DFT results

At the TM level, GaCo2Ge2 (P-3m1) shows a heat of formation of -0.30 eV/atom. At the CAM-B3LYP level, PbCdN2 (I-42d) shows a volume of 16.7 A^3/atom. At the HSE06+D3 level, H2P2ZrO6 (P-3m1) shows a lattice constant a of 5.443 Å, a D_calc of 2.946 g cm⁻³ and an average nearest-neighbor distance of 1.520 Å. In the lab, it shows a = 5.418, c = 5.579 Å (diffraction). According to DFT-HSE06, W2Nb2S4Te3Se (Pm) has a computed VBM–CBM gap of 0.00 eV. According to DFT-HSE06, MgSc2GeO6 (P-3m1) (-0.8% biaxial strain in the (0001) plane) has a computed VBM–CBM gap of 1.03 eV. At the DFT (LDA) level, ordered SnSe0.5Te0.5 (P4/nmm) shows a volume of 28.6 A^3/atom. At the DFT-PBEsol level, Al7Ir (Pmmm) shows an average DOS within approximately ±0.2 eV of the Fermi level of 0.300 states/eV per atom, a modulus of rigidity (Hill average) of 63.16 GPa, a Hill-averaged Young's modulus of 160.2 GPa, a Poisson's ratio (Voigt–Reuss–Hill average) of 0.268, a longitudinal wave speed cL in a polycrystal of 6.191 km s⁻¹ and a speed of sound (shear waves, polycrystal) of 3.486 km s⁻¹. According to DFT-HSE06, In3GaAlAs5 (Cm) has a computed lowest direct band-gap energy E_dir of 0.887 eV and a harmonic mean of the directional hole effective masses of 0.128 m₀. According to MS-PBEl, WCo3Al2 (P4/mmm) (-0.75% biaxial strain in the (001) plane) has a volume of 11.7 A^3/atom. At the r2SCAN+D3(BJ) level, ordered Ba0.2Ca0.8O (C2/m) (remark: doubtful) shows an effective mass of electrons of 0.57 m₀. According to HSEsol, Cd2Sn2SSe3 (R3m) has a computed VBM–CBM gap of 0.27 eV. According to optB86b-vdW, rock-salt HfN (Fm-3m) has an average DOS within approximately ±0.2 eV of the Fermi level of 0.305 states/eV per atom, an average vF of 10.84 10⁵ m/s, an orientationally averaged unscreened plasma frequency of 9.223 eV and a directionally averaged resistivity–mean free path product of 6.522 10⁻¹⁶ Ω m². Experimentally, HfN (Fm-3m) has a plasma energy of 7.3 eV (film, 295 K, Drude-Lorentz fit to published optical spectra). According to SOGGA, WCu2Ni (Pmmm) has a Debye temperature (elastic) of 337.7 K. According to MACE-MPA-0 (machine-learned potential), BiGa2Co4Nb4Sb (I-4) (remark: without LO-TO splitting) has a highest-frequency Γ mode without LO–TO splitting of 253 cm-1. According to DFT-HSE06, Ni4Nb (I4/m) has a heat of formation of -0.10 eV/atom. At the DFT-PBEsol level, BaSr5S2Se4 (C2/m) shows a heat of formation of -2.11 eV/atom.